Simulation summary

According to PBE+D3(BJ), γ-GaSe (space group R3m) (remark: without LO-TO splitting) has a top optical phonon of 309 cm⁻¹. Experimentally, GaSe (R3m) has a highest zone-centre phonon of 307.4 cm⁻¹ (γ, single crystal, 298 K, A1 mode, Raman scattering).

At the PBE+D3(BJ) level, cubic BiAlO3 (remark: without LO-TO splitting) shows a top optical phonon of 696 cm⁻¹.

At the SevenNet-l3i5 (machine-learned potential) level, HfNbO4 (space group P2_1/c, No. 14) (remark: without LO-TO splitting) shows a top optical phonon of 679 cm⁻¹.

At the DFT-PBE level, YSc3AlN5 (space group R3m, No. 160) (remark: without LO-TO splitting) shows a top optical phonon of 653 cm⁻¹.

According to DFT (LDA), a sheet of ZrS2 (+1% biaxial strain in its plane) (remark: without LO-TO splitting) has a top optical phonon of 341 cm⁻¹.

At the DFT-PBEsol level, ordered Cd0.5Zn0.5O (space group P-4m2, No. 115) ((001) plane strained biaxially by +2.4%, remaining dimensions unchanged) (remark: without LO-TO splitting) shows a top optical phonon of 459 cm⁻¹.

At the GFN1-xTB (tight binding) level, zincblende boron monophosphide (space group F-43m, No. 216) (-1.5% (001) biaxial strain) (remark: without LO-TO splitting) shows a top optical phonon of 802 cm⁻¹. Measurements on unstrained BP (zinc blende, F-43m) find a highest zone-centre phonon of 794 cm⁻¹ (300 K, Raman scattering).

According to PET-OMAD-S+D3(BJ) (machine-learned potential), CaMg7Si4 (space group P-43m) (remark: without LO-TO splitting) has a top optical phonon of 340 cm⁻¹.